{"formula": "La2Pt2SbP", "sg": "P3m1", "xc": "GGA-PBEsol", "remark": "without LO-TO splitting", "highest phonon wavenumber at q = 0 (without LO–TO splitting) [cm⁻¹]": 222}
{"formula": "LiCa2AgBr6", "sg": "R3", "case": "+1.5% uniaxial strain along [1-100]", "xc": "GGA-PBEsol", "remark": "without LO-TO splitting", "highest phonon wavenumber at q = 0 (without LO–TO splitting) [cm⁻¹]": 235}
{"formula": "GaCo2Y3", "sg": "P4/mmm, #123", "case": "(001) biaxial strain, ε = -1.5%", "xc": "GGA-PBEsol", "remark": "without LO-TO splitting", "highest phonon wavenumber at q = 0 (without LO–TO splitting) [cm⁻¹]": 200}
{"formula": "HgGeSb2", "sg": "R-3m, #166", "case": "with the lattice vectors of InGeSb2", "xc": "GGA-PBEsol", "remark": "without LO-TO splitting", "highest phonon wavenumber at q = 0 (without LO–TO splitting) [cm⁻¹]": 130}
{"formula": "ThRb2Cl4IBr", "sg": "Cm, #8", "xc": "HSE", "remark": "without LO-TO splitting", "highest phonon wavenumber at q = 0 (without LO–TO splitting) [cm⁻¹]": 289}
{"formula": "Cd2Hg3S3Se2", "sg": "Imm2", "case": "-1.2% biaxial strain in the (001) plane", "xc": "Stillinger-Weber (force field)", "remark": "without LO-TO splitting", "highest phonon wavenumber at q = 0 (without LO–TO splitting) [cm⁻¹]": 357}
{"formula": "BaO", "sg": "P4_2/mnm, #136", "expt.": "BaO (Fm-3m): highest zone-centre phonon = 146 cm⁻¹ (infrared TO mode)", "xc": "GGA-PBEsol", "remark": "without LO-TO splitting", "highest phonon wavenumber at q = 0 (without LO–TO splitting) [cm⁻¹]": 386}
{"formula": "CoGe2", "sg": "Pnnm, #58", "xc": "HSE12s", "remark": "without LO-TO splitting", "highest phonon wavenumber at q = 0 (without LO–TO splitting) [cm⁻¹]": 323}